When Ti4AlSn (space group C2/m) is calculated with r2SCAN, the electron-phonon resistivity at 300 K is 29.7 μΩ-cm.

When Ru3Al5 (space group P4mm) is calculated with PBEsol, the electron-phonon resistivity at 300 K is 33.6 μΩ-cm.

When TaW2MoCo2 (space group Fmm2) (on the lattice of TaNb2MoCo2) is calculated with PBEsol, the electron-phonon resistivity at 300 K is 83.5 μΩ-cm.

We ran r2SCAN on Hf2CoPtGe2 (space group P3m1) and found that its electron-phonon resistivity at 300 K is 59.8 μΩ-cm.

We ran PBEsol on IrAu3 (space group I4/mmm) (in the IrPt3 lattice) and found that its electron-phonon resistivity at 300 K is 9.7 μΩ-cm.

We ran PBEsol on ordered Sr0.5Ca0.5Ag (space group P4/mmm) and found that its electron-phonon resistivity at 300 K is 13.9 μΩ-cm.

We ran r2SCAN on SrNiCu2 (space group R-3m) and found that its electron-phonon resistivity at 300 K is 7.6 μΩ-cm.

We ran r2SCAN on BaCuZnIn (space group R3m) and found that its electron-phonon resistivity at 300 K is 40.0 μΩ-cm.

We ran r2SCAN on Co2Zn2Si (space group P-3m1) and found that its electron-phonon resistivity at 300 K is 16.6 μΩ-cm.

When Ba2AuAl7 (space group P-4m2) is calculated with PBEsol (remark: doubtful), the electron-phonon resistivity at 300 K is 40.3 μΩ-cm.

When YPd5Ga (space group P4/mmm) is calculated with PBEsol, the electron-phonon resistivity at 300 K is 10.8 μΩ-cm.

We ran r2SCAN on AlB2-type scandium diboride (space group P6/mmm) and found that its electron-phonon resistivity at 300 K is 8.7 μΩ-cm. In experiments on it, the resistivity is 15 μΩ cm (295 K).

When Sc2SbSe (space group P-6m2) is calculated with PBEsol, the electron-phonon resistivity at 300 K is 28.5 μΩ-cm.

We ran PBEsol on RhCu2Al2 (space group Cm) and found that its electron-phonon resistivity at 300 K is 19.1 μΩ-cm.

We ran r2SCAN on Au3Cu (space group Pmm2) and found that its electron-phonon resistivity at 300 K is 4.9 μΩ-cm. In experiments on Au3Cu (Fm-3m), the resistivity is 2.3 μΩ cm (298 K, disordered, phonon part only).

We ran PBEsol on ZrAuAl (space group P63mc) and found that its electron-phonon resistivity at 300 K is 41.8 μΩ-cm.